First-principles data

PBE predicts that nickel disilicide (Fm-3m) (uniaxially strained by -1.5% along [001]) (remark: without LO-TO splitting) has a highest phonon wavenumber at q = 0 (without LO–TO splitting) of 335 cm-1. r²SCAN+D3(BJ) predicts that CdSnO2 (P4mm) (external pressure of 3 GPa) (remark: without LO-TO splitting) has a highest phonon wavenumber at q = 0 (without LO–TO splitting) of 506 cm-1. rev-vdW-DF2 predicts that 1T-titanium diselenide (P-3m1) (external pressure of 1.5 GPa) has a DOS within ~0.2 eV of EF of 0.337 states/eV per atom and an avg. Fermi velocity vF of 4.012 10⁵ m/s. SCAN gives anatase-type zirconia a volume per atom of 14.3 Å3/atom. Experiment gives ZrO2 (P21/c) a volume of 11.70 Å³/atom (diffraction). PBEsol gives Na2SrSnO4 (P-6m2) a conduction-band effective mass of 0.44 m₀. PBEsol gives TlKPb2I6 (P4/mmm) a formation energy from the elements of -0.83 eV/atom. PBE+D3 predicts that Al2SeS (P-6m2) has a hole effective mass mh* harmonically averaged over directions of 0.546 m₀. MACE-MPA-0 (machine-learned potential) gives W3MoO12 (P4) (+0.75% isotropic strain within the (001) plane) (remark: without LO-TO splitting) a highest phonon wavenumber at q = 0 (without LO–TO splitting) of 1022 cm-1. AM05 predicts that InVC2 (R3m) has a conduction-band effective mass of 0.72 m₀. r2SCAN predicts that antifluorite sodium oxide (uniaxially strained by +2.4% along [111]) has a lowest q = 0 optical phonon frequency ν_opt (minus sign if imaginary) of 240.5 cm-1, a mean electronic dielectric constant ε∞ of 2.873 and a zero-frequency electronic refractive index (directional average) of 1.695. PBE predicts that NiAs-type PtSn (P63/mmc) (+2% uniaxial strain along [11-20]) has a volume per atom of 21.0 Å3/atom. Experimentally, unstrained PtSn (P63/mmc) has a volume of 19.91 Å³/atom (diffraction). r2SCAN gives SrCaSn2O6 (P4/mmm) an elastic stiffness constant C33 of 330.5 GPa, an elastic stiffness constant C44 of 82.89 GPa, a Poisson's ratio (Voigt–Reuss–Hill average) of 0.259, a longitudinal wave velocity of the polycrystalline aggregate of 7.167 km/s, an isotropic aggregate VS of 4.087 km/s and an elastic-constant Debye temperature TD of 572.6 K. PBEsol gives Zr2TaNb2N5 (R3m) (-2.25% isotropic strain within the (0001) plane) an a of 3.079 Å, a lattice parameter c of 39.34 Å, a volumetric mass density of 9.551 g/cm^3, a mean NN distance of 2.192 Å, a minimum distance from Nb to its nearest neighbors of 2.181 Å and a maximum first-shell bond length around niobium of 2.223 Å. GFN1-xTB (tight binding) predicts that AlB3N2P2 (P3m1) (remark: without LO-TO splitting) has a highest phonon wavenumber at q = 0 (without LO–TO splitting) of 954 cm-1. MACE-MPA-0 (machine-learned potential) predicts that NbZrTiO6 (P3m1) has a volume per atom of 10.6 Å3/atom. LDA+U gives Sn3ZnO4 (Pmm2) (Pmm2 order with 35% unlike pairs) a calculated energy band gap of 0.50 eV. WC gives LiVF3 (R-3) (-1% isotropic strain within the (0001) plane) a net magnetic moment μ of 0.00 μB/atom. MS2 predicts that CaFeOS (Cmc2_1) has a calculated energy band gap of 0.76 eV. Measurements on CaFeOS (polar hexagonal layered, CaZnOS type, P63mc) find a band gap of 1.43 eV (powder, diffuse reflectance UV-visible spectroscopy). PBEsol predicts that copper has a volume per atom of 11.4 Å3/atom. Measurements on it find a volume of 11.58 Å³/atom (diffraction). PBE predicts that PbTiO2S (Pmm2) has a calculated energy band gap of 0.65 eV. r2SCAN predicts that PbAl2HfO6 (P4/mmm) (at 6 GPa) has a calculated direct band gap of 3.548 eV. PET-OMat-S (machine-learned potential) gives C15b MgCu4Sn (+2% [110] uniaxial strain, lateral dimensions fixed) an energy difference ΔE with respect to the unstrained lattice of 3.111 meV/atom and a uniaxial normal stress (compression negative) of 3.305 GPa. PBE predicts that a sheet of Zr2Se3S (+1.5% equibiaxial in-plane strain) has an electron affinity χ of 5.17 eV. optB88-vdW gives FeMn3Te4 (C2/m) (remark: doubtful: it includes the strain energy of another functional's geometry) a formation energy from the elements of 0.04 eV/atom. r2SCAN gives Sr2PrCr3O8 (P4/mmm) (remark: 4f levels left out) a calculated k-mesh bandgap (can be wider than the actual bandgap, values under 0.1 eV given as 0) of 0.00 eV. PBE predicts that C2Si5 (R3m) has a volume per atom of 15.1 Å3/atom. LDA (VWN) gives InSbNAs (P3m1) a DOS within ~0.2 eV of EF of 0.071 states/eV per atom. PBE predicts that Pb2HfSnO6 (Fm-3m) (remark: doubtful: it includes the strain energy of another functional's geometry) has a formation energy from the elements of -1.92 eV/atom. PBEsol predicts that CoNiGeSi (P21/m) (+1% biaxial strain in the (010) plane) has a volume per atom of 12.3 Å3/atom. SevenNet-l3i5 (machine-learned potential) gives Li2Cu2NCl (Immm) a volume per atom of 16.0 Å3/atom. HSE06@PBE predicts that HfZrSiGeO8 (I-4m2) (uniaxially strained by -1.5% along [110]) has a calculated direct band gap of 6.655 eV. PBE predicts that hafnium oxide (Pbca) has a maximum first-shell bond length around hafnium of 2.234 Å.